We ran BLYP on tetragonal RbLaTiO$_{4}$ in I4mm and found that its heat of formation is -3.1 eV/atom.
In the lab, TiC (Fm-3m) shows a formation enthalpy of -44.1 kcal/mol (298 K, composition TiC0.996, corrected with newer TiO2 formation heat, combustion calorimetry). We ran DFT-PBEsol on B1 TiC and found that its heat of formation is -0.9 eV/atom.
When tetragonal Ru$_{2}$PtCuAl$_{2}$ in P$\bar{4}$m2 is calculated with DFT-PBEsol, the heat of formation is 0.3 eV/atom.
When orthorhombic MgPdZn in Imma is calculated with SevenNet-l3i5 (machine-learned potential), the heat of formation is -0.6 eV/atom.
When Th2PdAu3 in P-6m2 is calculated with DFT-PBEsol, the heat of formation is -0.7 eV/atom.
We ran MACE-MPA-0 (machine-learned potential) on trigonal TaSi$_{2}$C$_{3}$ in P3m1 and found that its heat of formation is 0.0 eV/atom.
Experimentally, Cu2In (P63/mmc) has a formation enthalpy of -24 kJ/mol (η). We ran DFT (LDA) on eta-Cu$_{2}$In in P6$_{3}$/mmc (remark: doubtful: it includes the strain energy of another functional's geometry) and found that its heat of formation is 0.1 eV/atom.
When tetragonal InH$_{2}$F in P4/mmm is calculated with SCAN, the heat of formation is -0.7 eV/atom.
When PdSn4 (Ccce) is measured, the formation enthalpy is -135 kJ/mol, or -0.2798 eV/atom. We ran PET-MAD-S 1.6 (machine-learned potential) on orthorhombic PdSn$_{4}$ in Ccce and found that its heat of formation is -0.1 eV/atom.
We ran DFT-PBEsol on tetragonal TaIrCo$_{2}$ in P4/mmm and found that its heat of formation is -0.4 eV/atom.
We ran DFT-PBE on trigonal YScInN$_{3}$ in P3m1 and found that its heat of formation is -1.1 eV/atom.
We ran MACE-MPA-0 (machine-learned potential) on orthorhombic Li$_{2}$AgP in Cmcm and found that its heat of formation is -0.4 eV/atom.
When orthorhombic Al$_{3}$B$_{5}$C in Amm2 is calculated with DFT-PBE, the heat of formation is 0.1 eV/atom.
We ran PET-OMat-S (machine-learned potential) on Sc2BN3 in P3m1 and found that its heat of formation is -1.0 eV/atom.
We ran vdW-DF-C09 on a nanosheet of SrBi$_{2}$Te$_{4}$ and found that its heat of formation is -0.6 eV/atom.
Experimentally, GaN (P63mc) has a formation enthalpy of -160 kJ/mol (298 K, thermochemical tables). We ran DFT-r2SCAN on hexagonal GaN (remark: doubtful: it includes the strain energy of another functional's geometry) and found that its heat of formation is -0.6 eV/atom.
When rhombohedral Sn$_{6}$SiC$_{3}$ in R3m is calculated with vdW-DF2, the heat of formation is 0.5 eV/atom.
We ran DFT-PBEsol on tetragonal NaSr$_{2}$SiCl in P4mm and found that its heat of formation is -0.7 eV/atom.
When trigonal InGaAlN$_{3}$ in P3m1 is calculated with PET-OMAD-S (machine-learned potential), the heat of formation is -0.6 eV/atom.
Measurements on CdSe (P63mc) find a formation enthalpy of -136.4 kJ/mol. We ran DFT-PBEsol on NaCl-type CdSe and found that its heat of formation is -0.5 eV/atom.
When orthorhombic TiSiO$_{4}$ in Cmmm is calculated with rSCAN (remark: doubtful: it includes the strain energy of another functional's geometry), the heat of formation is -3.0 eV/atom.
In experiments on PdS (P42/m), the formation enthalpy is -75 kJ/mol (298 K, thermochemical tables). When tetragonal PdS is calculated with DFT (LDA) (remark: doubtful: it includes the strain energy of another functional's geometry), the heat of formation is -0.5 eV/atom.
When D019 Ti3Ga in P63/mmc is calculated with LAK (remark: doubtful: it includes the strain energy of another functional's geometry), the heat of formation is -0.3 eV/atom.
When hexagonal Ti$_{12}$Pb$_{2}$TlSn in P$\bar{6}$m2 is calculated with MACE-MPA-0 (machine-learned potential), the heat of formation is -0.1 eV/atom.